Simulation summary

formula	space group	experiment	method	mean atomic volume [Å^3/atom]
cesium thorium chloride Cs$_2$ThCl$_6$	No. 63	Cs2ThCl6 (P-3m1): volume = 33.68 Å³/atom (diffraction)	r2SCAN+rVV10	30.9
iron cobalt silicide Fe$_7$Co$_4$Si$_5$	No. 38	-	DFT-r2SCAN	10.6
barium lead tungsten oxide Ba$_2$PbWO$_6$	No. 14	-	DFT-r2SCAN	16.2
HfSnS3	Pnma	volume = 23.42 Å³/atom (diffraction)	r2SCAN+rVV10	23.7
trifluorosilane (SiHF$_3$)	No. 160	-	optB86b-vdW	15.2
sodium manganese dioxide (NaMnO$_2$)	No. 62	NaMnO2 (C2/m): volume = 10.70 Å³/atom (diffraction)	r2SCAN+U+rVV10	10.9
CrTiN2	R-3m	-	DFT-r2SCAN	9.2
Li$_4$MnOCl$_4$	No. 164	-	DFT-r2SCAN	15.4